At the r2SCAN+rVV10 level, hexagonal Cu3Sn (P63/mmc, No. 194) shows a V/N of 13.9 A^3/atom. Experiment gives Cu3Sn (Cmcm) a volume of 14.29 Å³/atom (293 K, diffraction).
According to DFT (PBEsol), monoclinic Cu2BeSiS3Se (Cm, No. 8) has a polycrystalline shear wave velocity of 3.140 km s⁻¹ and an elastic Debye temperature θD of 406.6 K.
At the PET-MAD-S 1.6 (machine-learned potential) level, VMoP2 (Pmc21) shows a V/N of 13.9 A^3/atom.
According to DFT (PBEsol), YHfCu2 (P4/mmm) (on the lattice of YHfZn2) has a (ρλ)_ab of 10.86 10⁻¹⁶ Ω m² and a c-axis resistivity–mean free path product of 15.50 10⁻¹⁶ Ω m².
According to M06-SX, rhombohedral RbBe2BO3F2 (R32, No. 155) has a calculated band gap Eg of 8.36 eV. Measurements on it find an optical gap of 8.18 eV (UV absorption edge).
According to DFT-LDA, B2 PdCu (remark: without LO-TO splitting) has a highest optical phonon frequency at Γ of 230 1/cm.
At the rev-vdW-DF2 level, NaHSe (Amm2) shows a V/N of 20.8 A^3/atom.
According to HSE06 hybrid DFT, trigonal LaSc2NC2 (P-3m1, No. 164) (lattice parameters set to LaSc2NO2 values) has a near-Fermi-level density of states (DOS, window half-width ≈ 0.2 eV) of 0.705 states/eV per atom.
According to DFT-LDA, monoclinic N2SeS2O2 (C2/c, No. 15) has a V/N of 16.0 A^3/atom.
At the HSE06 hybrid DFT level, Ga2O3 (Pbcn) (+2% biaxial strain in the (100) plane) shows a calculated band gap Eg of 4.06 eV. Experimentally, unstrained Ga2O3 (monoclinic, C2/m) has a band gap of 4.9 eV.
At the DFT-LDA level, B3 AlSb shows a calculated smallest direct gap of 1.518 eV. Measurements on AlSb (F-43m) find a smallest direct gap of 2.22 eV (300 K).
At the DFT (PBEsol) level, orthorhombic Mg4YSc3Ir2 (Amm2, No. 38) ((010) biaxial strain, ε = -0.75%) shows a softest optical mode frequency at q = 0 (negative if unstable) of 83.25 1/cm.
According to HSE06 hybrid DFT, monoclinic Cd2Zr3O8 (C2/m, No. 12) (-2.4% axial strain in the [001] direction) has a calculated smallest direct gap of 5.082 eV.
According to non-SCC DFTB (tight binding), trigonal SiC (P3m1, No. 156) (+1.5% axial strain in the [11-20] direction) (remark: without LO-TO splitting) has a highest optical phonon frequency at Γ of 795 1/cm. In the lab, unstrained SiC (3C (zinc blende), F-43m) shows a highest zone-centre phonon of 797.5 cm⁻¹ (292 K, FTIR reflectance).
According to PET-MAD-S 1.6 (machine-learned potential), monoclinic Ba6SeTe3S2 (C2, No. 5) has a ΔEf of -2.28 eV atom⁻¹.
According to PBEsol+D3(BJ), Al2S2Se (Imm2) has a hole conductivity effective mass (directional harmonic mean) of 0.790 m_e.